Calculated properties

With DFT (PBEsol), we obtain for cubic NbSrO3 a Hill-averaged Poisson ratio of 0.302, a longitudinal wave velocity of the polycrystalline aggregate of 7.225 km/s, a polycrystalline shear wave velocity of 3.848 km/s and a Θ_D (elastic) of 544.7 K. With DFT (PBE), we obtain for zinc-blende AlN a Hill-averaged Poisson ratio of 0.242, a longitudinal wave velocity of the polycrystalline aggregate of 10.55 km/s, a polycrystalline shear wave velocity of 6.153 km/s and a Θ_D (elastic) of 923.4 K. Experiment gives AlN (P63mc) a Poisson's ratio of 0.25 (ceramic, hot-pressed), a longitudinal speed of sound of 11350 m/s and a transverse speed of sound of 6.27 km/s (ceramic, hot pressed, 1% porosity). Experiment gives AlN (wurtzite, P63mc) a Debye temperature of 1150 K. With DFT (PBE), we obtain for rock-salt ScN a Hill-averaged Poisson ratio of 0.191, a longitudinal wave velocity of the polycrystalline aggregate of 9.764 km/s, a polycrystalline shear wave velocity of 6.032 km/s and a Θ_D (elastic) of 877.6 K. Experiment gives it a Debye temperature of 721 K. Calculations on Th3Na [Pm-3m] with DFT (PBEsol) yield a Hill-averaged Poisson ratio of 0.296, a longitudinal wave velocity of the polycrystalline aggregate of 2.836 km/s, a polycrystalline shear wave velocity of 1.527 km/s and a Θ_D (elastic) of 162.9 K. Calculations on ThY3 [Pm-3m] with DFT (PBEsol) (remark: doubtful) yield a Hill-averaged Poisson ratio of 0.260, a polycrystalline shear wave velocity of 1.951 km/s and a Θ_D (elastic) of 206.5 K. With DFT (PBEsol), we obtain for CoNi3Al4 [Im-3m] a Hill-averaged Poisson ratio of 0.315, a longitudinal wave velocity of the polycrystalline aggregate of 6.690 km/s, a polycrystalline shear wave velocity of 3.479 km/s and a Θ_D (elastic) of 511.6 K. With DFT (PBEsol), we obtain for TaBaO3 [Pm-3m] a Hill-averaged Poisson ratio of 0.287, a longitudinal wave velocity of the polycrystalline aggregate of 6.043 km/s, a polycrystalline shear wave velocity of 3.303 km/s and a Θ_D (elastic) of 459.3 K. With DFT (PBE), we obtain for α′-Ga2S3 [Cc] (remark: doubtful) a Hill-averaged Poisson ratio of 0.204. Calculations on FeRuPb2O6 [Fm-3m] with MACE-MPA-0 (machine-learned potential) (remark: not the ground state) yield a Hill-averaged Poisson ratio of 0.349, a longitudinal wave velocity of the polycrystalline aggregate of 5.237 km/s, a polycrystalline shear wave velocity of 2.524 km/s and a Θ_D (elastic) of 362.0 K. With r2SCAN+D3(BJ), we obtain for fcc Ca a Hill-averaged Poisson ratio of 0.276, a longitudinal wave velocity of the polycrystalline aggregate of 4.505 km/s, a polycrystalline shear wave velocity of 2.504 km/s and a Θ_D (elastic) of 238.6 K. As measured, it has a Poisson's ratio of 0.31 (348 K), a longitudinal speed of sound of 4180 m/s (fcc (A1), 348 K), a transverse speed of sound of 2210 m/s (α (Cu type, fcc)) and a Debye temperature of 230 K (fcc, 298 K, calorimetric). With rev-vdW-DF2, we obtain for Ag [Fm-3m] a Hill-averaged Poisson ratio of 0.361, a longitudinal wave velocity of the polycrystalline aggregate of 3.691 km/s, a polycrystalline shear wave velocity of 1.720 km/s and a Θ_D (elastic) of 221.2 K. As measured, it has a Poisson's ratio of 0.38 (bulk), a longitudinal speed of sound of 3.6 km/s (isotropic), a transverse speed of sound of 1.61 km/s (polycrystal, 295 K) and a Debye temperature of 215 K (fcc, 298 K). Calculations on rock-salt HfN with DFT (PBEsol) yield a Hill-averaged Poisson ratio of 0.252, a longitudinal wave velocity of the polycrystalline aggregate of 6.043 km/s, a polycrystalline shear wave velocity of 3.478 km/s and a Θ_D (elastic) of 510.9 K. Experimentally, it has a Poisson's ratio of 0.25 (cubic) and a Debye temperature of 291 K (NaCl type, 298 K, diffraction, X-ray Debye-Waller factors). With DFT (PBEsol), we obtain for Sc [Fm-3m] a Hill-averaged Poisson ratio of 0.296, a longitudinal wave velocity of the polycrystalline aggregate of 5.293 km/s, a polycrystalline shear wave velocity of 2.849 km/s and a Θ_D (elastic) of 330.4 K. In the lab, Sc (P63/mmc) shows a Poisson's ratio of 0.279 (polycrystal, 295 K), a longitudinal speed of sound of 5.57 km/s (polycrystal, transducer transit time), a transverse speed of sound of 3.07 km/s and a Debye temperature of 345.3 K. Calculations on Ru [Fm-3m] with r2SCAN meta-GGA yield a Hill-averaged Poisson ratio of 0.253, a longitudinal wave velocity of the polycrystalline aggregate of 6.938 km/s, a polycrystalline shear wave velocity of 3.992 km/s and a Θ_D (elastic) of 553.5 K. Experimentally, Ru (A3, P63/mmc) has a Debye temperature of 580 K. Experimentally, Ru (P63/mmc) has a longitudinal speed of sound of 6530 m/s. Experimentally, Ru (hcp, P63/mmc) has a Poisson's ratio of 0.251 and a transverse speed of sound of 3740 m/s. Calculations on GaP with PBE+D3(BJ) yield a Hill-averaged Poisson ratio of 0.256, a longitudinal wave velocity of the polycrystalline aggregate of 6.151 km/s, a polycrystalline shear wave velocity of 3.525 km/s and a Θ_D (elastic) of 424.9 K. When GaP (F-43m) is measured, the Poisson's ratio is 0.31 (single crystal), the longitudinal speed of sound is 6.32 km/s (298 K), the transverse speed of sound is 3.75 km/s and the Debye temperature is 446 K (sphalerite). Calculations on rock-salt ZrC [Fm-3m] with DFT (PBEsol) yield a Hill-averaged Poisson ratio of 0.210, a longitudinal wave velocity of the polycrystalline aggregate of 8.307 km/s, a polycrystalline shear wave velocity of 5.035 km/s and a Θ_D (elastic) of 709.2 K. Experimentally, it has a Poisson's ratio of 0.19 (298 K), a longitudinal speed of sound of 8.24 km/s (298 K) and a Debye temperature of 649 K (NaCl type, calorimetric). With DFT (PBEsol), we obtain for Cs [Im-3m] a Hill-averaged Poisson ratio of 0.345. In experiments on it, the Poisson's ratio is 0.3 (bcc).